DFT results

| Formula | Space group | Method | Remark | Result | measured |
|---|---|---|---|---|---|
| ZrSiSe | P4/nmm | PBEsol | - | density 6.10 g/cm3; Fermi-level density of states 0.13 per eV per atom | density = 5.98 g/cm³ (tetragonal, X-ray density) |
| PrAgSb$_{2}$ | P4/nmm | a learned potential, quasi-harmonic to first order, on a structure that the potential relaxed and DFT didn't | - | MLIP-predicted c-axis CTE at room temperature 8.3 ppm/°C | - |
| SiOS | Cmc2$_{1}$ | r2SCAN+rVV10 | - | formation enthalpy -1.86 eV atom⁻¹ | - |
| Lu3Sc2Ga3O12 | Ia-3d | r2SCAN | - | density 7.13 g/cm3; energy above the convex hull of competing phases -2 meV/atom; cohesive energy E$_{c}$ 6.40 eV atom⁻¹ | - |
| InCrTe$_{3}$ | R3c | r2SCAN+rVV10 | - | largest local moment 3.21 Bohr magnetons; magnetization 0.25 T; magnitude of the spin polarisation of the Fermi-level density of states 89 %; energy by which FM order is favored over the best competing order 8 meV per magnetic atom | - |
| Ba2AlNbO6 | Fm-3m | r2SCAN | - | net spin moment 0.00 μB/atom | - |
| AlPS$_{4}$ | P$\bar{4}$2c | r2SCAN | - | largest principal effective mass of holes 6.33 m₀; vertical energy spacing from the valence band edge to the next band below 0.67 eV; minimum interband spacing to the next-higher band over near-edge electron states 0.52 eV; smallest separation ΔE$_{min}$ to the next band for near-edge hole states 0.49 eV; electron DOS effective mass m*$_{de}$ (limited, r2SCAN) 0.82 m₀ | - |
| γ-GeSi$_{2}$N$_{4}$ | - | r2SCAN | - | absorption length at 30.4 nm (TDDFT) 23.6 nm; absorption length at 58.4 nm (TDDFT) 5.3 nm; 30.4 nm reflectivity calculated with time-dependent DFT 1.49 %; 58.4 nm reflectivity calculated with time-dependent DFT 39.2 % | - |
| K$_{2}$ZrF$_{6}$ | C2/c | r2SCAN | - | calculated band gap 6.41 eV | - |
| SrGeSe$_{2}$ | P2$_{1}$/c | r2SCAN+rVV10 | - | density 4.81 g/cm3; energy above the convex hull of competing phases 48 meV/atom; cohesive energy E$_{c}$ 4.14 eV atom⁻¹ | - |
| NbO2Cl | P21/m | r2SCAN+D4 | - | mean atomic volume 18.5 Å^3/atom | - |
| MgBeSe$_{2}$ | I$\bar{4}$2d | r2SCAN | - | mean atomic volume 21.3 Å^3/atom | - |
| BiSeI | P2$_{1}$/m | r2SCAN+rVV10 | without LO-TO splitting | ω$_{max}$(Γ) 173 1/cm | BiSeI (Pnma): highest zone-centre phonon = 181 cm⁻¹ (film, Raman) |
| NpTcB$_{4}$ | Cmmm | LDA | - | absorption length at 30.4 nm (TDDFT) 17.7 nm; absorption length at 58.4 nm (TDDFT) 7.8 nm; 30.4 nm reflectivity calculated with time-dependent DFT 1.56 %; 58.4 nm reflectivity calculated with time-dependent DFT 18.9 % | - |
| Pb$_{2}$(NO$_{3}$)F$_{3}$ | Cm | r2SCAN+rVV10 | - | mean atomic volume 14.1 Å^3/atom | - |
| KCuAu$_{2}$S$_{2}$ | P2$_{1}$/m | r2SCAN | - | net spin moment 0.00 μB/atom | - |